First-principles data

Q: What does HSE06 give for NaHgN3O6 (space group R3)?
A: The volume is 15.0 Å³ per atom.

Q: What does PET-OMat-S (machine-learned potential) give for Fe3Co4Si (space group I4/mmm)?
A: The shear modulus (Hill average) is 80.40 GPa, the Young's modulus (Hill average) is 210.0 GPa, the elastic constant C11 is 318.4 GPa, the elastic constant C12 is 58.91 GPa, the elastic constant C13 is 158.8 GPa and the elastic constant C33 is 235.7 GPa.

Task: estimate the revTPSS result for rock-salt HfN (space group Fm-3m) (+2.4% uniaxial strain along [111]).
Answer: density of states within about 0.2 eV of the Fermi level 0.302 states/eV per atom, mean Fermi velocity 10.62 10⁵ m/s, energy relative to the unstrained cell 6.408 meV/atom and uniaxial stress, positive in tension 7.473 GPa

Task: estimate the HSE06 result for Pb4Sn2S3Se3 (space group Cm).
Answer: calculated band gap 0.59 eV

Q: What does HSE06 give for NbAu2Co (space group P4/mmm) (remark: doubtful: the cell isn't fully relaxed)?
A: The calculated band gap is 0.00 eV.

Q: What does PBEsol give for SmSF (space group P4/nmm)?
A: The energy of formation is -2.81 eV per atom.

Q: What does PBEsol+DMFT give for MgFe2Pd9 (space group I4/mmm)?
A: The largest lasting moment of a d shell in the paramagnet is 2.971 μB and the largest instantaneous moment of a d shell is 3.080 μB.

Task: estimate the PET-OMAD-S (machine-learned potential) result for Cd3S2Te (space group Immm).
Answer: energy of formation -0.41 eV per atom

Q: What does MS1 give for MnCu3Zn4 (space group P4/mmm) (-0.75% biaxial strain in the (100) plane)?
A: The net moment is 0.34 μB per atom.

Q: What does LDA give for C5H12O4 (space group I-4) (external pressure of 2 GPa)?
A: The hole mass (harmonic mean over directions) is 2.485 m_e.

Q: What does r2SCAN give for HfNb3Pt8 (space group Immm)?
A: The calculated band gap is 0.00 eV.

Task: estimate the PBEsol result for CoPtAs (space group F-43m) (using the CoNiAs cell parameters).
Answer: net moment 0.00 μB per atom

Q: What does r2SCAN give for HfGe (space group Pnma) (using the HfSi cell parameters)?
A: The bulk modulus is 186 GPa.

Q: What does HSE06+D3 give for TlGaSSe (space group P3m1)?
A: The calculated smallest direct gap is 0.944 eV.

When unstrained LiNbO2 (P63/mmc) is measured, the volume is 9.66 Å³/atom (diffraction).
Q: What does r2SCAN give for LiNbO2 (space group P63/mmc) (-3.6% uniaxial strain along [11-20])?
A: The volume is 9.3 Å³ per atom.

Q: What does SCAN0 give for Sr2SH2 (space group I4/mmm)?
A: The onset of strong absorption (10 per μm) is 5.404 eV, the reflectance at 589 nm is 10.97 %, the refractive index at 589 nm is 1.991, the extinction coefficient at 589 nm is 0.000, the refractive index at 193 nm is 2.773 and the extinction coefficient at 193 nm is 0.694.

Q: What does PBEsol give for Cd3Hg3SSe5 (space group Cm)?
A: The energy of formation is -0.40 eV per atom.

Task: estimate the PET-OMAD-S (machine-learned potential) result for RbBaP (space group F-43m).
Answer: longitudinal speed of sound in a polycrystal 2.648 km/s, transverse speed of sound in a polycrystal 1.114 km/s and elastic Debye temperature 111.5 K

Task: estimate the HSE06 result for Mg2VO3 (space group Immm).
Answer: volume 9.5 Å³ per atom

Q: What does r²SCAN+D3(BJ) give for C3H5N5 (space group P21/c) (external pressure of 4 GPa)?
A: The lowest optical phonon at the zone centre (negative if imaginary) is 39.84 cm⁻¹.

Task: estimate the r2SCAN result for Cd2HgSnTe4 (space group P1).
Answer: hole mass (harmonic mean over directions) 0.388 m_e

Task: estimate the GFN1-xTB (tight binding) result for Ga6PAs5 (space group C2) ([100] axis strained uniaxially by +2%).
Answer: energy relative to the unstrained cell 2.064 meV/atom and uniaxial stress, positive in tension 1.404 GPa

Task: estimate the PET-OMat-S (machine-learned potential) result for TiWCo2Si4 (space group P2/m).
Answer: energy of formation -0.32 eV per atom

Q: What does M06-HF give for In6P3AsSb2 (space group P3m1)?
A: The calculated smallest direct gap is 4.214 eV.

Task: estimate the r2SCAN result for RuAgF6 (space group R-3) (-1.2% uniaxial strain along [0001]).
Answer: largest spin moment on one atom 2.099 μB

Task: estimate the PBEsol result for Cu4ZnSn (space group P-1) (remark: doubtful: it relaxed to a cell whose proportions differ from the given one's by over 8%).
Answer: density of states within about 0.2 eV of the Fermi level 0.261 states/eV per atom

Q: What does r2SCAN give for Rh5Pt3 (space group I-4m2) (using the Co5Pt3 cell parameters)?
A: The mean distance to the nearest neighbour is 2.602 Å and the mean distance from the Rh site to its 12 nearest neighbours is 2.620 Å.

Task: estimate the r²SCAN+D3(BJ) result for W3MoS8 (space group Imm2) (external pressure of 4 GPa).
Answer: volume 16.9 Å³ per atom

Task: estimate the r2SCAN result for Co2AlSi2 (space group P-3m1) (applied [1-100]–[11-20] shear of +3.38%).
Answer: mean distance to the nearest neighbour 2.264 Å, shortest distance from Co to its first shell of neighbours 2.246 Å and longest distance from Co to its first shell of neighbours 2.730 Å

Q: What does r2SCAN give for Ba2PdO3 (space group Immm) (using the Sr2PdO3 cell parameters)?
A: The mean distance to the nearest neighbour is 2.173 Å and the mean distance from the Ba site to its 7 nearest neighbours is 2.628 Å.

Task: estimate the HSE06 result for Mg5TeSe4 (space group Immm) ((100) biaxial strain, ε = -1%).
Answer: longest distance from Se to its first shell of neighbours 2.796 Å and strain normal to the (100) plane 0.574 %

Task: estimate the rev-vdW-DF2 result for Ga7AlSe5S3 (space group P3m1).
Answer: calculated band gap 1.03 eV